Calculated properties

[optPBE-vdW] Zr5In3 (space group Cmmm), on the lattice of Ti5In3: mean density of states in a window of roughly ±0.2 eV centred on EF = 0.781 states/eV per atom
[hybrid DFT (HSE06)] Y3LuAl4 (space group Im-3m): bulk modulus K = 64 GPa
[HSE12] Ni2In-type dicobalt germanide: lowest q = 0 optical phonon frequency ν_opt (minus sign if imaginary) = 67.29 cm⁻¹
[DFT (r2SCAN)] SrSnS₂ (space group P2₁/m, monoclinic): formation energy = -1.45 eV/atom
[r2SCAN+SOC] Ag2ZnSiSTe3 (space group Cm): computed band-gap energy = 0.48 eV
[TM] Zr₂N (space group I4₁/amd, tetragonal): mean density of states in a window of roughly ±0.2 eV centred on EF = 0.415 states/eV per atom
[PET-MAD-S 1.6 (machine-learned potential)] GaAl₂P₃ (space group Imm2, orthorhombic), under biaxial strain of +3% in the (001) plane: mean atomic volume = 21.1 Å3/atom
[DFT (r2SCAN)] CaLaNO (space group R3m, rhombohedral), at the lattice parameters of SrLaNO: mean distance to the closest neighbouring atom = 2.535 Å, average nearest-neighbor distance at the 6-coordinate Ca site = 2.650 Å
[DFT (LDA)] Ta2CoAl3 (space group R-3m), at 10 GPa: computed band-gap energy = 0.00 eV
[DFT (r2SCAN)] PbZn₃Te₄ (space group P-43m, cubic): mean atomic volume = 33.0 Å3/atom
[MEAM (force field)] Cr₂Co (space group Fd-3m, cubic), under biaxial strain of -1.5% in the (111) plane: mean atomic volume = 12.4 Å3/atom
[DFT (r2SCAN)] CoMnO₃ (space group R3, rhombohedral) (remark: doubtful): mean atomic volume = 9.6 Å3/atom
[DFT (PBEsol)] Zr₃TiV₄Ge₄ (space group I4mm, tetragonal): bulk modulus K = 161 GPa
[DFT (PBEsol)] FeCu₂In₄ (space group I4/mmm, tetragonal) (remark: not the ground state): mean atomic volume = 17.7 Å3/atom
[AM05] Hg4SSe2Te (space group R3m): mean atomic volume = 29.8 Å3/atom
[OFR2] Bi4Se3STe2 (space group Pm): directionally averaged hole effective mass (harmonic mean) = 0.664 m_0
[mBJ] SiGe (space group P-6m2, hexagonal), at 6 gigapascals: computed band-gap energy = 0.94 eV; vs lab value: Si0.5Ge0.5 (alloy, amorphous): optical gap = 1.45 eV (film, hydrogenated a-Si,Ge:H, about 50 at.% Ge, glow discharge, Tauc plot)
[hybrid DFT (HSE06)] copper chromium diselenide (space group R3m, rhombohedral): mean atomic volume = 19.3 Å3/atom; vs lab value: volume = 18.89 Å³/atom (diffraction)
[DFT (PBEsol)] LaAgCuAl₃ (space group P-6m2, hexagonal): mean atomic volume = 18.4 Å3/atom
[PET-OMat-S (machine-learned potential)] TaPt (space group P4/nmm), -1.5% biaxial strain in the (100) plane: lowest q = 0 optical phonon frequency ν_opt (minus sign if imaginary) = 105.2 cm⁻¹
[GFN1-xTB (tight binding)] Zr₂S (space group P6₃/mmc, hexagonal) (remark: without LO-TO splitting): highest-frequency Γ mode without LO–TO splitting = 157 cm⁻¹
[PET-MAD-S 1.6 (machine-learned potential)] K₂Mg₃GeP₄ (space group C222, orthorhombic): elastic Debye temperature θD = 286.8 K
[PET-OMAD-S (machine-learned potential)] Ba₃CaSe₄ (space group Pm-3m, cubic): GH = 22.72 GPa, Young's modulus E in the Hill approximation = 57.41 GPa, ω_max(Γ) of the simulation cell = 136.2 cm⁻¹, ΔE_mix vs. Fm-3m BaSe and Fm-3m CaSe = 68.70 meV atom⁻¹, Voigt-Reuss-Hill Poisson ratio ν_VRH = 0.264, longitudinal sound speed in the polycrystalline material = 3.841 km/s
[DFT (PBEsol)] BaPt₃P (space group P4mm, tetragonal): bulk resistivity × MFP, basal plane = 17.42 10⁻¹⁶ Ω m², ρ0λ along c = 11.89 10⁻¹⁶ Ω m², Voigt-Reuss-Hill Poisson ratio ν_VRH = 0.366, longitudinal sound speed in the polycrystalline material = 3.781 km/s, polycrystalline transverse sound velocity = 1.738 km/s, elastic Debye temperature θD = 219.1 K
[SOGGA] CuSc2CrO6 (space group C2/m): mean density of states in a window of roughly ±0.4 eV centred on EF = 0.402 states/eV per atom, spin polarization ratio near the Fermi energy = 66.38 %, largest atomic spin magnetic moment = 1.729 μ_B
[DFT (PBEsol)] PtS (space group P42/mmc), +2.25% shear strain between [110] and [001]: total energy per atom referenced to zero strain = 0.822 meV atom⁻¹, τ = 0.642 GPa
[MS1] Sc₂Ni₂Ge (space group Immm, orthorhombic), under biaxial strain of +3% in the (010) plane: mean density of states in a window of roughly ±0.2 eV centred on EF = 0.650 states/eV per atom
[AM05] VSiGe (space group P3₂12, trigonal): formation energy = -0.42 eV/atom
[r2SCAN+rVV10] Na2ZnO2 (space group R-3m): computed band-gap energy = 0.00 eV
[DFT (r2SCAN)] PtCo₂ (space group Cmcm, orthorhombic): mean density of states in a window of roughly ±0.2 eV centred on EF = 0.766 states/eV per atom, spin polarization ratio near the Fermi energy = -61.11 %, largest atomic spin magnetic moment = 2.059 μ_B
[hybrid DFT (HSE06)] NiAs-type scandium monotelluride, under uniaxial strain of +3% in the [11-20] direction (remark: doubtful): mean Fermi velocity ⟨vF⟩ = 4.472 10⁵ m/s
[DFT (r2SCAN)] MgTiCu₂Ga₂ (space group P-3m1, trigonal), at the lattice parameters of MgScCu₂Ga₂: phonon contribution to the basal-plane electrical resistivity at 300 K = 15.42 uOhm cm, c-axis ρe-ph at 300 K = 16.06 uOhm cm, λep = 0.259, mean free path of electrons at 300 K = 9.657 nm